Calculations on Gd$_4$O$_5$ [I4cm, No. 108] with r2SCAN meta-GGA yield a formation energy of -3.4 eV per atom.
With r²SCAN+rVV10, we obtain for Al$_2$SnO$_5$ [P2$_1$/c, No. 14] a volume of 10 Å³ per atom.
Calculations on Ba2O [Ibam] with the learned potential PET-MAD, at its own relaxed structure and not DFT's yield a volume in a learned potential, at its own relaxed structure of 46.33 Å³ per atom, a formation energy in a learned potential, at its own relaxed structures of -1.880 eV per atom and an energy above rivals in a learned potential, at its own relaxed structures of -19 meV per atom.
With r²SCAN+rVV10, we obtain for Mn$_2$GeTaSe$_6$ [P3, No. 143] (remark: the magnetic order is undecided) a largest atomic moment of 4.28 μB, a magnetisation of 0.23 T, a size of the spin polarisation at Fermi level of 25 % and a lead of parallel spins over the best other order of -26 meV per magnetic atom.
Calculations on MgGeO$_3$ [C2/m, No. 12] with r2SCAN meta-GGA yield a formation energy of -2.3 eV per atom. In the lab, MgGeO3 (phase not stated) shows a formation enthalpy of -1208.3 kJ/mol, or -2.5046 eV/atom (298 K).
With r²SCAN+rVV10, we obtain for RhVS$_3$ [R$\bar{3}$, No. 148] a largest atomic moment of 1.49 μB, a magnetisation of 0.00 T and a lead of parallel spins over the best other order of -82 meV per magnetic atom.
Calculations on Bi$_2$RuO$_6$ [C2/c, No. 15] with r2SCAN meta-GGA yield a density of 8.66 g/cm³, an energy above competing phases of 13 meV/atom and a cohesive energy of 4.26 eV/atom.
With r2SCAN meta-GGA, we obtain for VNiC [Pmma] (remark: the magnetic order is undecided) a largest atomic moment of 0.80 μB, a magnetisation of 0.27 T, a size of the spin polarisation at Fermi level of 45 % and a lead of parallel spins over the best other order of 0.0 meV per magnetic atom.
With HSE06 hybrid DFT, we obtain for Co$_3$MnF$_{12}$ [C2/c, No. 15] a largest atomic moment of 3.14 μB, a magnetisation of 0.00 T and a lead of parallel spins over the best other order of -51 meV per magnetic atom.
Calculations on PbCrO4 [P21/c] with r²SCAN+rVV10 yield a bulk modulus of 58 GPa. Experiment gives it a bulk modulus of 57 GPa (powder, 295 K, X-ray diffraction in a diamond cell).
Calculations on Ir$_2$WTe$_6$ [R3m, No. 160] with r²SCAN+rVV10 yield a magnetic moment of 0.0 μB per atom.
Calculations on Cu$_2$MgGeSe$_4$ [I$\bar{4}$, No. 82] with r²SCAN+rVV10 yield a volume of 22 Å³ per atom.
With r2SCAN meta-GGA, we obtain for Ir$_4$Ge$_3$ [I$\bar{4}$3d, No. 220] (non-spin-polarized) a formation energy of 0.2 eV per atom.
With DFT-LDA, we obtain for CuBi [R$\bar{3}$, No. 148] a volume of 22 Å³ per atom.
Calculations on RbSbO$_3$ [P$\bar{3}$1c, No. 163] with r2SCAN meta-GGA yield a density of 5.09 g/cm³, an energy above competing phases of -46 meV/atom and a cohesive energy of 4.10 eV/atom.
With r2SCAN meta-GGA, we obtain for CrSnS2 [R-3m] a formation energy of -0.7 eV per atom.
With r²SCAN+rVV10, we obtain for NiBTe$_3$ [P$\bar{3}$, No. 147] (non-spin-polarized) a volume of 22 Å³ per atom.
Calculations on Ti$_2$Ni$_4$P$_3$ [Pnma, No. 62] with r²SCAN+rVV10 yield an energy above competing phases of 18 meV/atom, a cohesive energy of 5.39 eV/atom and a states at Fermi level of 0.59 per eV per atom.
With r2SCAN meta-GGA, we obtain for Sm$_2$CrN$_3$ [Immm, No. 71] a formation energy of -1.4 eV per atom.
With r2SCAN meta-GGA, we obtain for SrTiO [C2/m] a volume of 17 Å³ per atom.
Calculations on Ca3Co2O5 [Pmn21] with r²SCAN+U yield a magnetic moment of 0.0 μB per atom.
Calculations on the (02$\bar{2}$1) CsRb$_2$TlAt$_4$ surface [R$\bar{3}$m, No. 166] with r²SCAN+rVV10 yield a surface energy of 0.2 J/m².
Calculations on GaPO$_4$ [I4$_1$, No. 80] with r2SCAN meta-GGA yield a bulk modulus of 30 GPa.
Calculations on Fe$_2$AlB$_2$ [I4$_1$/amd, No. 141] with r2SCAN meta-GGA yield a volume of 9 Å³ per atom. When Fe2AlB2 (Cmmm) is measured, the volume is 9.28 Å³/atom (diffraction).
Calculations on Be3SiB2 [Pnma] with HSE06 hybrid DFT yield a calculated band gap of 0.2 eV.
Calculations on Co$_2$O(AsO$_4$) [C2/c, No. 15] with r²SCAN+U yield a density of 4.87 g/cm³ and an energy above competing phases of 56 meV/atom.
Calculations on Zr$_3$Ti$_2$Fe$_2$Pd$_4$Sn$_5$ [P4$_2$/nmc, No. 137] with r2SCAN meta-GGA yield a density of 7.97 g/cm³, an energy above competing phases of 21 meV/atom, a cohesive energy of 4.91 eV/atom and a states at Fermi level of 0.14 per eV per atom.
Calculations on Fe$_3$Sb$_2$O$_7$Br [R3m, No. 160] with r²SCAN+U+rVV10, by a search for non-collinear orders yield a net moment with spins free to turn of 0.00 μB per formula unit.
With r2SCAN meta-GGA, we obtain for CoNbN$_2$ [P6$_3$mc, No. 186] a bulk modulus of 240 GPa.
With r²SCAN+rVV10, we obtain for CdAlSbSe [Cc] a bulk modulus of 53 GPa.
Calculations on the (013) YCoSi$_2$ surface [Immm, No. 71] (non-spin-polarized) with r2SCAN meta-GGA yield a surface energy of 1.6 J/m².
Calculations on Cd$_2$Sc$_2$O$_5$ [Pmn2$_1$, No. 31] with r2SCAN meta-GGA yield a density of 5.60 g/cm³, an energy above competing phases of 97 meV/atom and a cohesive energy of 5.32 eV/atom.